First-principles data

cubic perovskite lanthanum indate; HSE06; calculated least direct gap: 4.52 eV
Cu8Ti15SiO40 in P1; r2SCAN; volume: 10.4 Å³ per atom
HfMn2Al5 in I4/mmm; r2SCAN; bulk modulus: 104 GPa
Sc2Ti2O7 in Fd-3m; HSEsol; energy of formation: -3.46 eV per atom
Lu7FeW8O32 in P1; r²SCAN+U; energy of formation: -2.82 eV per atom
LiGe3AsTe5(21-310) surface in R3m; r²SCAN+rVV10; semilocal electron affinity: 4.03 eV; semilocal ionisation energy: 4.67 eV
alpha-gallium germanium telluride; optB88-vdW; energy of formation: -0.23 eV per atom
AlHS in Pnnm; r²SCAN+D4; net moment: 0.00 μB per atom
Lu2MgNi9 in R3m; r²SCAN, from the Fermi surface; mean plasma frequency: 3.10 eV
Sc11Co4In9 in Cmmm; r²SCAN+rVV10; calculated band gap: 0.00 eV
SnGeO4 in Cmmm; HSE06; net moment: 0.00 μB per atom
MoPt3Si4 in Pnma; r2SCAN; density: 11.14 g/cm³; energy above competing phases: -2 meV/atom; cohesive energy: 5.83 eV/atom; states at Fermi level: 0.20 per eV per atom
YZrMn4Ge4(0 0 1) surface in P4/mmm; r2SCAN; surface energy: 1.29 J/m²
Cs12FeIr3F28 in Immm; HSE06; calculated band gap: 0.11 eV
NiAs-type MgTe in P63/mmc; HSE06; calculated band gap: 1.51 eV [measured: MgTe (phase not stated): band gap = 3.49 eV]
In2O2(TeO3) in P21/c, (100) surface; r2SCAN; surface energy: 0.58 J/m²
Ti3Se4 in P6_3/m; r²SCAN+rVV10; volume: 21.3 Å³ per atom
Bi3SbS6 in P2_1/m; HSE06; calculated least direct gap: 1.64 eV; calculated band gap with spin-orbit coupling: 1.22 eV
Zr3PbC in Pm-3m, (111) surface; r²SCAN+rVV10; surface energy: 1.83 J/m²
TaCr11Si24 in F222; r²SCANh; net moment: 0.03 μB per atom
LaPdBi in F-43m; r²SCANh; calculated band gap: 0.65 eV [measured: band gap = 0.05 eV (polycrystal, Arrhenius slope of high-temperature resistivity)]
NbMnCo4 in F-43m; r2SCAN; net moment: 1.55 μB per atom
Ga3Sb(NO2)4(NO3)16 in I-4; HSE06+D3; net moment: 0.00 μB per atom
MnCuAl2 in P4/mmm; r2SCAN; largest atomic moment: 3.05 μB; magnetisation: 0.00 T; size of the spin polarisation at Fermi level: 0.00 %; lead of parallel spins over the best other order: -22 meV per magnetic atom
L10 CrPt(2 0 1) surface; r2SCAN; work function: 4.49 eV
Mg2RhZn3 in R-3m; r²SCAN+rVV10; mean surface energy of the equilibrium shape: 1.531 J/m²; share of the equilibrium shape on its main form of face: 29 %; flatness of the equilibrium shape: 1; elongation of the equilibrium shape: 1.15; sphericity of the equilibrium shape: 0.97; formation energy of a 5 nm particle: -0.200 eV per atom
Lu12OsTa3O28 in C2; r2SCAN; calculated band gap: 1.44 eV
Fe6Ge2Si in P-62m; r2SCAN; bulk modulus: 175 GPa
InTa7O19 in P-6c2; r2SCAN; density: 8.43 g/cm³; energy above competing phases: 32 meV/atom; cohesive energy: 7.11 eV/atom
C54 titanium disilicide, temperature: 1600; PET-MAD; difference between the largest and the smallest expansion along the cell's axes, from 300 K to 1600 K, in dynamics under a universal potential: 2.6 10⁻⁶/K
langasite-type La3Ga5ZrO14, Cu interstitial; the study of a defect (r²SCAN, against HSE06's band edges); defect's formation energy in mid-gap, under the growth that favours it: 1.69 eV; mid-gap cost of interstitial Cu from its element: 1.69 eV
ordered CdTe0.25Se0.75 in P-43m; r²SCAN+rVV10; density: 5.66 g/cm³; energy above competing phases: 11 meV/atom; cohesive energy: 2.65 eV/atom